First-principles data

tetragonal Hf₃Ru₂Pd [P4/mmm] | MACE-MPA-0 (machine-learned potential) (remark: without LO-TO splitting) | top zone-centre optical mode: 167 cm⁻¹
Hf2Mn3Fe [R-3m] | SevenNet-l3i5 (machine-learned potential) (remark: without LO-TO splitting) | top zone-centre optical mode: 268 cm⁻¹
chalcopyrite BeSiN₂ [I4̄2d] | GGA-PBEsol (remark: without LO-TO splitting) | top zone-centre optical mode: 881 cm⁻¹
normal spinel MgAl₂O₄, -1.2% uniaxial strain along [111] | r2SCAN meta-GGA (remark: without LO-TO splitting) | top zone-centre optical mode: 776 cm⁻¹ [experiment: unstrained MgAl2O4 (cubic spinel, Fd-3m): highest zone-centre phonon = 768 cm⁻¹ (single crystal, confocal Raman)]
Nb2VMn3 [P4/mmm], +1% biaxial strain in the (110) plane | r2SCAN meta-GGA (remark: without LO-TO splitting) | top zone-centre optical mode: 337 cm⁻¹
monoclinic ZnY₄Se₇ [Cm] | GGA-PBEsol (remark: without LO-TO splitting) | top zone-centre optical mode: 227 cm⁻¹
monoclinic PtAu₂ [C2/m], +2.4% uniaxial strain along [100], other dimensions held | CHGNet 0.3.0 (machine-learned potential) (remark: without LO-TO splitting) | top zone-centre optical mode: 99 cm⁻¹
hexagonal HfAgGa [P6̄m2], on the lattice of HfPdGa | HSE06 hybrid DFT (remark: without LO-TO splitting) | top zone-centre optical mode: 245 cm⁻¹
tetragonal ordered Sc₂Hf₀.₅Ti₀.₅In₃ [I4/mmm], +1.5% biaxial strain in the (001) plane | r2SCAN meta-GGA (remark: without LO-TO splitting) | top zone-centre optical mode: 238 cm⁻¹
Ca3As2P [P-62m], -1.5% uniaxial strain along [0001] | r2SCAN meta-GGA (remark: without LO-TO splitting) | top zone-centre optical mode: 411 cm⁻¹
BaLaZn3In [P3m1] | MACE-MPA-0 (machine-learned potential) (remark: without LO-TO splitting) | top zone-centre optical mode: 150 cm⁻¹
cubic ZrTe₂ [Fd3̄m], on the lattice of TiTe2 | r2SCAN meta-GGA (remark: without LO-TO splitting) | top zone-centre optical mode: 230 cm⁻¹
GaCl3 [P-1], at 1.5 GPa | HSE06+D3 (remark: without LO-TO splitting) | top zone-centre optical mode: 453 cm⁻¹
W2MoSi2C5 [P3m1] | GGA-PBEsol (remark: without LO-TO splitting) | top zone-centre optical mode: 774 cm⁻¹
tetragonal Ba₂GeO₄ [I4/mmm], -1% uniaxial strain along [001] | MACE-MPA-0 (machine-learned potential) (remark: without LO-TO splitting) | top zone-centre optical mode: 523 cm⁻¹
Hf2WN3 [Immm], on the lattice of Hf2CrN3 | PET-OMat-S (machine-learned potential) (remark: without LO-TO splitting) | top zone-centre optical mode: 556 cm⁻¹
BaCuBiTe3 [P21/m] | GGA-PBEsol (remark: without LO-TO splitting) | top zone-centre optical mode: 162 cm⁻¹
Rh4Pt [I4/m], on the lattice of Rh4Ni | MACE-MPA-0 (machine-learned potential) (remark: without LO-TO splitting) | top zone-centre optical mode: 226 cm⁻¹
rhombohedral Ba₂AsCl [R3̄m], on the lattice of Ba2PCl | DFT-LDA (remark: without LO-TO splitting) | top zone-centre optical mode: 161 cm⁻¹
monoclinic Cd₃In₂GaP₃Se₃ [Cm], at 2 GPa | r2SCAN meta-GGA (remark: without LO-TO splitting) | top zone-centre optical mode: 362 cm⁻¹
monoclinic ordered PbCaI₀.₅Br₃.₅ [Cm] | rVV10 (remark: without LO-TO splitting) | top zone-centre optical mode: 209 cm⁻¹
orthorhombic WCu₂Ni [Pmmm] | SOGGA (remark: without LO-TO splitting) | top zone-centre optical mode: 264 cm⁻¹
FePTe [P21/c] | PBE0 (remark: without LO-TO splitting) | top zone-centre optical mode: 445 cm⁻¹
cubic NbIrTiAl [F4̄3m] | MACE-MPA-0 (machine-learned potential) (remark: not the ground state; without LO-TO splitting) | top zone-centre optical mode: 295 cm⁻¹